DFT results

Compound & Symmetry & Theory & Volume [Å³ per atom] & measured \\
\hline
GaTe & I4/mcm & DFT-PBE & 29 & GaTe (C2/m): volume = 29.94 Å³/atom (diffraction) \\
Si & P43212 & DFT-r2SCAN & 18 & Si (Fd-3m): volume = 20.02 Å³/atom (diffraction) \\
ZrTiO$_{4}$ & I4$_{1}$/a & CHGNet 0.3.0+D3(BJ) (machine-learned potential) & 11 & - \\
chalcopyrite CuGaSe2 & I-42d & MACE-MPA-0 (machine-learned potential) & 23 & volume = 21.76 Å³/atom (293 K, diffraction) \\